First-principles data

Mg$_2$TiO$_4$(100) surface (space group Pnma, no. 62) by DFT-r2SCAN -> surface formation energy 1.11 J/m2
Ti$_2$Ru$_4$AlSi(112) surface (space group P4/mmm, no. 123) by DFT-r2SCAN -> surface formation energy 2.58 J/m2
Cs2Pb2O3 (space group Pnma), (100) surface by DD-RSH-CAM, as a correction to r2SCAN -> DD-RSH-CAM ionization potential of the most stable surface 4.67 eV, E$_{vac}$ − E$_{CBM}$ (DD-RSH-CAM) 0.06 eV
CsAlTa4Te4 (space group Immm) by r2SCAN+rVV10 -> net magnetization 0.00 Bohr magnetons per atom
NaWO$_3$ (space group R-3c, no. 167) by DFT-r2SCAN -> Wulff-averaged surface energy 1.25 J/m2, relative area of the most exposed facet family in the Wulff construction 45 %, flatness of the equilibrium crystal habit 1, elongation ratio of the Wulff shape 1, sphericity of the Wulff shape 0.93, E$_f$ of a 5 nm nanoparticle -2.175 eV atom⁻¹
OsGa$_2$ (space group Fddd, no. 70), point defect $\mathrm{H_{i}}$ by a hydrogen-like model (on r2SCAN+rVV10's band mass) (remark: a hydrogen-like estimate) -> donor depth below E$_c$ 0.01 eV, min(E$_T$ − E$_V$, E$_C$ − E$_T$) for the deepest defect level 0.01 eV
TaN (space group P-6m2, no. 187) by DFT-r2SCAN -> volume 11.0 Å^3/atom [lab value: TaN (P6/mmm): volume = 11.28 Å³/atom (diffraction)]
CsPtGa2 (space group P-3m1) by r2SCAN+rVV10 -> net magnetization 0.00 Bohr magnetons per atom
CsTi$_{21}$AlSn$_6$Bi$_4$ (space group Amm2, no. 38) by r2SCAN+rVV10 -> ΔE$_f$ -0.34 eV atom⁻¹
Be7C2N2 (space group P-4m2) by DFT-HSE06 -> calculated smallest direct gap 2.65 eV
Mg$_3$TeSe$_2$ (space group Cmcm, no. 63) by r2SCAN+rVV10 -> ΔE$_f$ -1.28 eV atom⁻¹
Ga$_7$P$_7$H$_3$Cl$_3$ (space group C2/m, no. 12) by r2SCAN+rVV10 -> net magnetization 0.00 Bohr magnetons per atom
GdScO3 (space group Pnma) by DFT-r2SCAN -> Wulff-averaged surface energy 1.37 J/m2, flatness of the equilibrium crystal habit 1.03, elongation ratio of the Wulff shape 1.04, E$_f$ of a 5 nm nanoparticle -3.659 eV atom⁻¹
Si$_3$N$_4$ (space group P6$_3$/m, no. 176) by DFT-r2SCAN -> Wulff-averaged surface energy 2.15 J/m2, relative area of the most exposed facet family in the Wulff construction 35 %, flatness of the equilibrium crystal habit 1, elongation ratio of the Wulff shape 1.6, sphericity of the Wulff shape 0.91, E$_f$ of a 5 nm nanoparticle -1.022 eV atom⁻¹ [lab value: Si3N4 (phase not stated): mean surface energy = 1.8 J/m² (clean powder surface)]
Ni10Ir5OsTe32 (space group C2) by DFT-r2SCAN -> volume 24.3 Å^3/atom
Zr5Ge3O16 (space group C2), (110) surface by DFT-r2SCAN -> surface formation energy 1.41 J/m2
Nb$_2$Se (space group C2/m, no. 12) by DFT-r2SCAN -> volume 19.0 Å^3/atom [lab value: volume = 18.51 Å³/atom (diffraction)]
Sr$_3$AlN$_3$ (space group P2$_1$/c, no. 14) by r2SCAN+rVV10 -> shear elastic modulus 41 GPa, modulus of elasticity in tension 104 GPa
NiRh2Bi6 (space group Cm), (001) surface, no spin by DFT-r2SCAN -> surface formation energy 0.19 J/m2
Sr$_3$Zn$_2$As$_2$S$_2$ (space group R-3m, no. 166) by G0W0@r2SCAN (with r2SCAN's spin-orbit coupling added) -> calculated smallest direct gap from G0W0 with spin-orbit coupling 1.55 eV, lowest direct bandgap relative to the fundamental bandgap (one-shot GW with spin-orbit interaction) 0.00 eV
Sc$_5$Te$_4$Se$_4$(100) surface (space group C2/m, no. 12) by r2SCAN+rVV10 -> surface formation energy 0.54 J/m2
Mg$_2$Hf$_3$N (space group R3m, no. 160) by DFT-r2SCAN -> ΔE$_f$ -0.61 eV atom⁻¹
Na3NbO4 (space group P2/c) by HSEsol -> volume 11.8 Å^3/atom [lab value: Na3NbO4 (C2/m): volume = 12.25 Å³/atom (300 K, diffraction)]
Ca9Lu2O12 (space group C2/m), (20-1) surface by DFT-r2SCAN (remark: may be polar) -> surface formation energy 1.37 J/m2